formula	symmetry	case	expt.	method	remark	electron affinity [eV]
rhombohedral CdZnSSe	R3m, no. 160	(11-20)-oriented surface, thickness t = 4.1 Å	-	HSE06@PBE	-	3.50
rhombohedral HfSiC2	R3m, no. 160	(11-20)-oriented surface, thickness t = 6.6 Å	-	r²SCAN	-	2.79
Ge2SiN4	P21/m	(010) surface, 7.6 Å film	-	HSE06@PBE	-	4.63
tetragonal In2PAs	I-42d, no. 122	(110)-oriented surface, thickness t = 6.3 Å	-	PBE+D3(BJ)	-	4.45
zinc-blende HgSe	F-43m	(110) surface, 17.4 Å film	-	LDA	-	5.38
rock-salt LiBr	Fm-3m	(001) surface, 8.1 Å film	-	LDA	-	1.84
Sr2HfSnO6	I4/m	(100) surface, 8.7 Å film	-	PBE	-	3.47
α-quartz germanium(IV) oxide	-	(0001)-oriented surface, thickness t = 7.7 Å	-	r²SCAN	-	5.52
ScInN2	R-3m	(10-10) surface, 3.7 Å film	-	WC	-	3.79
monoclinic In2SeS	Cm, no. 8	two-dimensional crystal, 1L	-	r2SCAN+rVV10	-	4.26
tetragonal SrCaSbI	P4/mmm, no. 123	(110)-oriented surface, thickness t = 16.5 Å	-	PBEsol	-	3.25
WS2	P63/mmc	sheet, 3 layers	WS2 (R3m): electron affinity = 3.62 eV (film, 1 layer, inverse photoemission with UPS)	PBE0@PBE	-	3.42
tetragonal tin lead oxide SnPb3O4	I4mm, no. 107	two-dimensional crystal, 1L	-	HSE06@PBE	doubtful	1.70
rhombohedral Al3InAsSb3	R3m, no. 160	(11-20)-oriented surface, thickness t = 4.3 Å	-	r²SCAN	-	3.40
trigonal platinum disulphide	P-3m1, no. 164	two-dimensional crystal, 1L	-	LDA+SOC	-	4.80
monoclinic Pt2SSe2Te	Cm, no. 8	(010)-oriented surface, thickness t = 3.8 Å	-	PBE	-	4.71
hexagonal HfSTe	P63mc, no. 186	two-dimensional crystal, 3 ML	-	r²SCAN	doubtful	5.35
Hf2ZrS4Te2	-	Te_Hf^× defect in a sheet, periodic cell with 36 atoms	-	PBE	-	4.83
tetragonal gallium aluminum arsenide Ga4AlAs5	I-4, no. 82	(100)-oriented surface, thickness t = 18.0 Å	-	PBEsol	-	4.04
Na2ZnGeO4	C2221	(110) surface, 10.9 Å film	-	PBEsol	-	2.82
β-Ga2O3	C2/m	(100) surface, 17.9 Å film	electron affinity = 4 eV (single crystal, (100) face, photoemission spectroscopy)	vdW-DF2	-	5.27
tetragonal LaSi2NbO8	I-4m2, no. 119	(100)-oriented surface, thickness t = 3.5 Å	-	PBE0@PBE	-	4.14
SrH2	-	(001) film, about 14 Å thick, with Cl for the outermost H	-	r2SCAN+D4	-	2.12
trigonal aluminum gallium phosphide AlGaP2	P3m1, no. 156	(11-20)-oriented surface, thickness t = 7.8 Å	-	PBEsol	-	3.89